IrPt (R-3m), (10-10)-plane biaxial strain: +1.5% | LDA | V/N: 14.4 Å³/atom
Cu2InGaO4 (P-3m1) | r²SCAN | V/N: 12.3 Å³/atom
MgZn2S2Se (P3m1), pressure: 2 GPa | GGA-PBE | V/N: 21.6 Å³/atom
HfZrMo2O8 (C222) | CHGNet 0.3.0 (machine-learned potential) | V/N: 14.1 Å³/atom
HfVSiGe (Pmm2) | SevenNet-l3i5 (machine-learned potential) (remark: doubtful: it relaxed to a cell whose proportions differ from the given one's by over 8%) | V/N: 16.4 Å³/atom
Ca4Fe6WO16 (Fmm2) | PBE+U | V/N: 17.6 Å³/atom
zinc metagermanate ilmenite | PET-MAD-S 1.6 (machine-learned potential) | V/N: 9.9 Å³/atom
Ti4NbC2N3 (R3m) | LDA | V/N: 9.6 Å³/atom
Pb2ZrSnO6 (P4mm), (110)-plane biaxial strain: +1% | GGA-PBEsol | V/N: 14.3 Å³/atom
Sn2GeSi (P3m1) | LAK | V/N: 29.4 Å³/atom
anatase TiO2 (I41/amd) | rev-vdW-DF2 | V/N: 11.5 Å³/atom [observed: volume 11.17 Å³/atom (diffraction)]
yttrium niobate (YNbO4) (P4/nbm) | MACE-MPA-0 (machine-learned potential) | V/N: 12.7 Å³/atom [observed: YNbO4 (C2/c): volume 12.22 Å³/atom (diffraction)]
rhombohedral perovskite cesium germanium tribromide | LDA | V/N: 31.6 Å³/atom
ordered Sn0.5Ge0.5O (Cmc2_1) | rev-vdW-DF2 | V/N: 16.5 Å³/atom
ZrTi2VO8 (Cm) | r²SCAN | V/N: 12.6 Å³/atom
WMoSeTe2S (P3m1), +1% biaxial strain in the (0001) plane | rev-vdW-DF2 | V/N: 22.3 Å³/atom
GeHf3O8 (P2/m) | PBEsol+U | V/N: 11.7 Å³/atom
YPd2B2C (I4/mmm) | GGA-PBEsol | V/N: 12.4 Å³/atom
VWN2Se2 (P4/mmm), (001)-plane biaxial strain: -3% | PBE+D3(BJ) | V/N: 13.4 Å³/atom
LiScSTe (Pmm2), (001)-plane biaxial strain: -1% | GGA-PBE | V/N: 22.4 Å³/atom
rock-salt TiN (Fm-3m), +0.5% uniaxial strain along [110] | GFN1-xTB (tight binding) | V/N: 9.2 Å³/atom [observed: unstrained TiN (Fm-3m): volume 9.51 Å³/atom (diffraction)]
Ge2ZrTiO6 (I4mm) | MACE-MPA-0 (machine-learned potential) | V/N: 14.2 Å³/atom
TiSn3Se8 (P2/m) | PBE+D3(BJ) | V/N: 24.3 Å³/atom
ε-FeSi (P213), -2% biaxial strain in the (111) plane | SevenNet-l3i5 (machine-learned potential) | V/N: 10.8 Å³/atom